Computed values

crystal  space group  case  method  remark  result  lab value
Ca3Hf2ZrN6  C2/m  -  AM05  doubtful: it includes the strain energy of another functional's geometry  ΔH_mix relative to CaHfN₂ (R3̄m) and CaZrN₂ (R3̄m) 0.898 meV atom⁻¹  -
MgRuGa  Pmmm  -  r2SCAN  -  average volume per atom 18.0 Å³ per atom  -
CaNb2O6  C2/m  +1% biaxial strain in the (001) plane  r2SCAN  -  average volume per atom 13.9 Å³ per atom  unstrained CaNb2O6 (Pbcn): volume = 12.41 Å³/atom (diffraction)
Mg₃RhGa₂  Immm  +2% strain along the [100] axis, no transverse cell relaxation  PBEsol  without LO-TO splitting  ω_max(Γ) 291 cm^-1  -
ordered CdS₀.₇₅Te₀.₂₅  Cm  -0.5% axial strain in the [100] direction  r2SCAN  -  average volume per atom 27.6 Å³ per atom  -
FeS  P4/nmm  -1% axial strain in the [100] direction  r²SCAN+D3(BJ)  -  average volume per atom 15.7 Å³ per atom  unstrained FeS (P4/nmm): volume = 17.03 Å³/atom (298 K, diffraction)
ordered ScAl₀.₅Ga₀.₅  Amm2  -  r2SCAN  -  average volume per atom 19.9 Å³ per atom  -
MoGeSi  I4mm  -  PBEsol  -  DOS within ~0.2 eV of E_F 0.127 states/eV per atom; modulus of rigidity (Hill average) 161.3 GPa; VRH Young's modulus 380.6 GPa; elastic stiffness constant C11 364.9 GPa; elastic stiffness constant C12 123.9 GPa; elastic stiffness constant C13 94.74 GPa  -
TaTiMn  Imma  -  r²SCAN+rVV10  -  average volume per atom 14.7 Å³ per atom  -
CaRh₃SiGe  P6̄m2  -  r2SCAN  -  orientationally averaged unscreened plasma frequency 5.138 eV; Drude plasma frequency for light polarized in the basal plane 3.018 eV; ω_p ∥ c 7.809 eV; bulk resistivity × MFP, directional mean 14.13 10⁻¹⁶ Ω m²; product of resistivity and electron mean free path in the ab plane 32.43 10⁻¹⁶ Ω m²; out-of-plane (c-axis) ρλ product 6.635 10⁻¹⁶ Ω m²  -
Mn2PtGe  P4/mmm  -3.6% uniaxial strain along [100], other dimensions held  SevenNet-0 (machine-learned potential)  without LO-TO splitting  ω_max(Γ) 187 cm^-1  -
Na₂RuCl₆  R3̄  lattice fixed to that of Na₂RuBr₆  OFR2  -  magnetic moment 0.22 Bohr magnetons per atom  -